compound, symmetry, case, method, remark, computed band gap [eV], measured
Td-WTe2, -, "nanosheet, 2L", rev-vdW-DF2, -, 0.00, "WTe2 (1T' monolayer, Pmn21): band gap = 0.06 eV (monolayer, film, ARPES)"
α-PbO2-type GeO2, "Pbcn, #60", -, B3LYP, -, 4.06, GeO2 (amorphous): optical gap = 5.63 eV
CsCrS2(11-20) surface, "R-3m, #166", 7.3 Å thick layer, LDA, doubtful: the gap is so narrow that the bands may be crossed or inverted, 0.09, -
C7Si(11-20) surface, "P3m1, #156", 6.6 Å thick layer, HSE, doubtful: so small a gap may close between the k-points, 0.10, -
rutile-type CaBr2(001) surface, "P42/mnm, #136", 11.0 Å thick layer, SCAN, -, 4.87, -
SiMoN2H4, "Amm2, #38", "nanosheet, 2L", HSE06@PBE, -, 2.96, -
SrZrO3(100) surface, "Pnma, #62", 5.8 Å thick layer, GGA-PBEsol, -, 3.37, -
InGaAlAs3(11-20) surface, "P3m1, #156", 4.1 Å thick layer, HSE, -, 2.35, -
Si2GeO6, C222, -, WC, -, 4.46, -
Pb4SO3, -, nanosheet, GGA-PBEsol, -, 1.50, -
GeS2, "P42/nmc, #137", -, GW (G0W0 from PBEsol), -, 2.28, "GeS2 (amorphous): optical gap = 3.07 eV (298 K, Tauc gap)"
NbS2, P-3m1, -, rSCAN, -, 0.00, "NbS2 (phase not stated): band gap = 0 eV (a metal, no gap)"
CaHF, F-43m, -, r²SCAN, -, 5.17, -
In3GaSe3S, "Pm, #6", -, HSE06@PBE, -, 1.21, -
WMo3Se2Te6, "Pm, #6", -, PBE+D3(BJ), -, 0.00, -
WMoReS6, "Cm, #8", "nanosheet, 1 ML", r2SCAN+D3(BJ), -, 0.00, -